Calculated properties

SbO<sub>2</sub>IF<sub>8</sub> (No. 14) was studied in MS-B86bl, where its computed bandgap energy equals 3.13 eV. Within rev-vdW-DF2, WVS2Te2 (P-6m2, hexagonal) (alternating spin-up and spin-down (0001) planes) is found to have a lattice parameter along the a axis of 3.340 Å, a unit-cell edge length c of 12.83 Å, a mass density of 7.423 g/cc and an average nearest-neighbor distance of 2.562 Å. Within PBEsol, VPd5Si (P4/mmm) is found to have an elastic tensor component C<sub>13</sub> of 147.3 GPa, an elastic tensor component C<sub>33</sub> of 294.1 GPa, an elastic tensor component C<sub>44</sub> of 86.24 GPa, a maximum site-projected spin moment of 1.378 μB, an isotropic Poisson ratio (VRH) of 0.318 and a polycrystalline longitudinal sound velocity of 5.561 km s⁻¹. C<sub>10</sub>H<sub>8</sub>Br<sub>2</sub>F<sub>2</sub>Sb<sub>2</sub>Pt (No. 2) was studied in r2SCAN+rVV10 (remark: doubtful: it includes the strain energy of another functional's geometry), where its ΔE<sub>f</sub> equals -0.04 eV per atom. Within r2SCAN, MnRu<sub>4</sub>Pb<sub>3</sub> (No. 139) is found to have a density of electronic states g(E) within roughly 0.4 eV on either side of the Fermi level of 0.619 states/eV per atom and a maximum site-projected spin moment of 4.071 μB. Within PBEsol, InAl<sub>3</sub>As<sub>3</sub>P (No. 38) is found to have a computed bandgap energy of 0.98 eV. Within PBEsol, CuSiF<sub>6</sub> (No. 148) is found to have an atomic volume of 11.1 Å^3/atom. FePdSe4 (P21/c) was studied in r2SCAN+rVV10, where its density of electronic states g(E) within roughly 0.4 eV on either side of the Fermi level equals 0.621 states/eV per atom. Sc2Nb2Fe2SiGe3 (Cm) (-0.75% biaxial strain in the (100) plane) was studied in SG4, where its computed bandgap energy equals 0.00 eV. YRu<sub>3</sub>AlSn (No. 194) was studied in HISS (remark: doubtful: it includes the strain energy of another functional's geometry), where its relative energy E<sub>rel</sub> (reference: P-6m2 ordering) equals 14.29 meV per atom. Li<sub>2</sub>KICl<sub>2</sub> (No. 121) was studied in PET-MAD-S 1.6 (machine-learned potential), where its minimum optical phonon frequency ω<sub>min</sub> at the Γ point (imaginary modes negative) equals 38.17 1/cm. Within r2SCAN+D3(BJ), NbWS2Se2 (P-3m1) is found to have a density of electronic states g(E) within roughly 0.4 eV on either side of the Fermi level of 0.364 states/eV per atom, a shear modulus (VRH average) of 34.21 GPa, a VRH Young's modulus of 85.30 GPa, an elastic tensor component C<sub>11</sub> of 198.3 GPa, an elastic tensor component C<sub>12</sub> of 56.91 GPa and an elastic tensor component C<sub>13</sub> of 8.29 GPa. In the lab, unstrained Co0.25Pt0.75 (Pm-3m) shows a saturation moment per atom of 0.61 μB. Within r2SCAN, L12 CoPt<sub>3</sub> (+1% (110) biaxial strain) (remark: doubtful: the run may have ended in a false, metastable or unconverged electronic or spin state) is found to have a net magnetization of 0.84 Bohr magnetons per atom. Ni<sub>5</sub>Si (No. 189) (+2.25% axial strain along [11-20] at fixed cross-section) was studied in PBEsol, where its density of electronic states g(E) within roughly 0.2 eV on either side of the Fermi level equals 1.291 states/eV per atom, its strain energy E<sub>s</sub> equals 5.357 meV per atom and its longitudinal stress in uniaxial tension (+) or compression (−) equals 7.302 GPa. Within PBEsol, Ca<sub>2</sub>Ni<sub>3</sub>CuGaSi (No. 156) (remark: without LO-TO splitting) is found to have a highest phonon wavenumber at q = 0 (without LO–TO splitting) of 354 1/cm. Within r2SCAN, Ti<sub>5</sub>Ga<sub>6</sub> (No. 65) is found to have a lattice parameter along the a axis of 4.026 Å, a b-axis length of 27.84 Å, a unit-cell edge length c of 3.103 Å, a mass density of 6.279 g/cc and an average nearest-neighbor distance of 2.568 Å. Within PET-OMat-S (machine-learned potential), KCuPS<sub>4</sub> (No. 82) is found to have a ΔE<sub>f</sub> of -0.46 eV per atom. Within SevenNet-l3i5 (machine-learned potential), PdTl<sub>2</sub>F<sub>5</sub> (No. 123) is found to have an atomic volume of 20.5 Å^3/atom. Within r2SCAN, Au<sub>5</sub>Ga<sub>3</sub> (No. 123) is found to have a mass density of 14.29 g/cc, an average nearest-neighbor distance of 2.759 Å, a lattice parameter along the a axis of 3.522 Å, a unit-cell edge length c of 11.19 Å and a mean distance d<sub>avg</sub> of the 10 nearest atoms from the Ga site of 2.846 Å. Within HSE12s, TiNi<sub>2</sub>Al<sub>5</sub> (No. 8) is found to have an atomic volume of 13.9 Å^3/atom. Experiment gives unstrained CoNi3 (alloy, Fm-3m) an ordered moment of 1.9 μB (for Co, neutron diffuse scattering). CoNi<sub>3</sub> (No. 187) (+1.5% (0001) biaxial strain, out-of-plane dimension fixed) was studied in r2SCAN, where its density of electronic states g(E) within roughly 0.2 eV on either side of the Fermi level equals 1.201 states/eV per atom, its average band velocity magnitude at E<sub>F</sub> equals 2.955 10⁵ m/s, its spin polarization P close to the Fermi level equals -76.23 %, its maximum site-projected spin moment equals 2.014 μB and its mean in-plane stress σ<sub>∥</sub> (positive = tensile) equals 7.578 GPa. SnGe<sub>2</sub>C<sub>3</sub>Si<sub>2</sub> (No. 1) (-2.4% (001) biaxial strain) was studied in HSE06, where its atomic volume equals 13.8 Å^3/atom. BaSrO4 (C2/m) (at 12 GPa) was studied in PBEsol, where its computed lowest direct band-gap energy E<sub>dir</sub> equals 2.328 eV. K<sub>3</sub>TeO<sub>3</sub>F<sub>3</sub> (No. 146) (-3% (0001) biaxial strain) was studied in HSE06, where its electron effective mass equals 0.68 m_e.